Simulation summary

Calculations on triclinic SrAuZn11 [P-1] with DFT (PBEsol) yield an electronic density of states near the Fermi level (within about 0.4 eV) of 0.323 states/eV per atom. With DFT-LDA, we obtain for Cd_{Cu} in hexagonal Ba2CuZn [P63/mmc] (on 1 of 8 sublattice sites) an electronic density of states near the Fermi level (within about 0.4 eV) of 0.669 states/eV per atom. With r2SCAN+D3(BJ)-ATM+SOC, we obtain for NbW3S6Se2 [Imm2] (remark: doubtful) an electronic density of states near the Fermi level (within about 0.4 eV) of 0.254 states/eV per atom. Calculations on V_{O}[0] (site 2 of 3) in Ruddlesden–Popper Sr2LaMn2O7 (periodic cell with 48 atoms) with BEEF-vdW yield an electronic density of states near the Fermi level (within about 0.4 eV) of 0.162 states/eV per atom, a spin polarization near E_F of 27.35 %, a total spin magnetic moment of the cell of 29.89 μB and a largest on-site spin moment of 3.570 μB. Calculations on Hf_{Ta} in monoclinic Ta2Nb3Ru5 [P2/m] (on 1 of 6 sublattice sites) with DFT (PBEsol) yield an electronic density of states near the Fermi level (within about 0.4 eV) of 0.624 states/eV per atom. Calculations on monoclinic PdPtSe4 [P21/c] with DFT (PBEsol) yield an electronic density of states near the Fermi level (within about 0.4 eV) of 0.578 states/eV per atom, a G_VRH of 29.39 GPa, a polycrystalline Young's modulus (Hill) of 81.05 GPa, a VRH Poisson's ratio of 0.379, an isotropic aggregate V_P of 4.119 km s⁻¹ and an aggregate shear-wave velocity V_S of 1.820 km s⁻¹. With vdW-DF-C09, we obtain for Cu_{Au} in orthorhombic Ba5Au2Ga [Fmmm] (on 1 of 8 sublattice sites) an electronic density of states near the Fermi level (within about 0.4 eV) of 0.942 states/eV per atom. With HSE06 hybrid DFT, we obtain for cubic CaAg5 [F-43m] an electronic density of states near the Fermi level (within about 0.4 eV) of 0.313 states/eV per atom. With LAK, we obtain for AlB2-type manganese diboride an electronic density of states near the Fermi level (within about 0.4 eV) of 0.127 states/eV per atom and a largest on-site spin moment of 3.210 μB. In experiments on it, the ordered moment is 2.6 μB (powder, for Mn, neutron diffraction). With HSE06 hybrid DFT, we obtain for trigonal K3ZrTa2O9 [P-3m1] an electronic density of states near the Fermi level (within about 0.4 eV) of 0.345 states/eV per atom. Calculations on Ge_{Al} (site 2 of 5) in monoclinic CoAl7 [P2/m] (Ge doping level: 14.3%) with r2SCAN meta-GGA yield an electronic density of states near the Fermi level (within about 0.4 eV) of 0.398 states/eV per atom. With r2SCAN meta-GGA, we obtain for monoclinic In3Au2P5 [C2/m] an electronic density of states near the Fermi level (within about 0.4 eV) of 0.420 states/eV per atom. Calculations on tetragonal TiTa2Fe3 [P4/mmm] with OFR2 yield an electronic density of states near the Fermi level (within about 0.4 eV) of 0.713 states/eV per atom, a spin polarization near E_F of 58.13 % and a largest on-site spin moment of 1.236 μB. With r2SCAN+SOC, we obtain for O_{N} (site 1 of 7) in rhombohedral Hf3Ti4N7 [R3m] (O doping level: 14.3%) an electronic density of states near the Fermi level (within about 0.4 eV) of 0.406 states/eV per atom. Calculations on Ti_{Ir}[0] in tetragonal HfTiIr4Zn2 [P4/mmm] (periodic cell with 32 atoms) with optB88-vdW yield an electronic density of states near the Fermi level (within about 0.4 eV) of 0.371 states/eV per atom. With r2SCAN+D3(BJ)-ATM, we obtain for Li_{Ag} in orthorhombic AgCu7 [Cmmm] (on 1 of 4 sublattice sites) an electronic density of states near the Fermi level (within about 0.4 eV) of 0.281 states/eV per atom. Calculations on trigonal Au7In6Sb2 [P-3m1] with r2SCAN meta-GGA yield an electronic density of states near the Fermi level (within about 0.4 eV) of 0.363 states/eV per atom. Calculations on Cd_{Pd} (next to 5 Pd and 5 Ti) in tetragonal Ti3Pd5 [P4/mmm] (Cd doping level: 10%) with r2SCAN meta-GGA yield an electronic density of states near the Fermi level (within about 0.4 eV) of 0.718 states/eV per atom. Calculations on Ga_{i}[0] in tetragonal La2PtZn3Ga4 [P-4m2] (periodic cell with 30 atoms) with HSE06 hybrid DFT yield an electronic density of states near the Fermi level (within about 0.4 eV) of 0.277 states/eV per atom. Calculations on Ni_{Pd} (6-fold site) in monoclinic Pd7ZnAs2Te2 [C2/m] (on 1 of 28 sublattice sites) with DFT (PBEsol) yield an electronic density of states near the Fermi level (within about 0.4 eV) of 0.445 states/eV per atom. With rSCAN, we obtain for hexagonal Nb3S4 [P63/m] an electronic density of states near the Fermi level (within about 0.4 eV) of 0.420 states/eV per atom. With HSE06 hybrid DFT, we obtain for tetragonal Nb14ZnSn [P4/mmm] an electronic density of states near the Fermi level (within about 0.4 eV) of 0.865 states/eV per atom. Calculations on SrCuO2 [Cmcm] with WC yield an electronic density of states near the Fermi level (within about 0.4 eV) of 0.163 states/eV per atom. With SCAN+rVV10, we obtain for O_{i}[0] in hexagonal La6RhZn2 [P-62m] (periodic cell with 27 atoms) an electronic density of states near the Fermi level (within about 0.4 eV) of 1.057 states/eV per atom. With HSE06 hybrid DFT, we obtain for rhombohedral La2FePdO6 [R-3] (remark: not the ground state) an electronic density of states near the Fermi level (within about 0.4 eV) of 0.175 states/eV per atom, a spin polarization near E_F of -100 % and a largest on-site spin moment of 3.976 μB. Calculations on Br_{Se} in tetragonal Pd8Zn2Se [P4/mmm] (on 1 of 4 sublattice sites) with r2SCAN meta-GGA yield an electronic density of states near the Fermi level (within about 0.4 eV) of 0.644 states/eV per atom. Calculations on monoclinic RhNiGe4 [C2/m] with r2SCAN meta-GGA yield an electronic density of states near the Fermi level (within about 0.4 eV) of 0.350 states/eV per atom. With HSE12, we obtain for Ge_{P} in trigonal In2PSb [P3m1] (on 1 of 9 sublattice sites) an electronic density of states near the Fermi level (within about 0.4 eV) of 0.119 states/eV per atom. With HSE06 hybrid DFT, we obtain for V_{Rh}[0] (next to 12 Rh) in hexagonal Rh3Cu [P-6m2] (periodic cell with 36 atoms) (remark: doubtful: the average over energy may be far from the value at the Fermi level itself, and can even change the other way) an electronic density of states near the Fermi level (within about 0.4 eV) of 1.015 states/eV per atom. Calculations on tetragonal Pd3Au4Bi [I4/mmm] with optB88-vdW yield an electronic density of states near the Fermi level (within about 0.4 eV) of 0.462 states/eV per atom. Calculations on YHf5N6 [C2/m] with r2SCAN meta-GGA yield an electronic density of states near the Fermi level (within about 0.4 eV) of 0.295 states/eV per atom. With HSEsol, we obtain for tetragonal TiIrCuAl6 [P4mm] an electronic density of states near the Fermi level (within about 0.4 eV) of 0.336 states/eV per atom.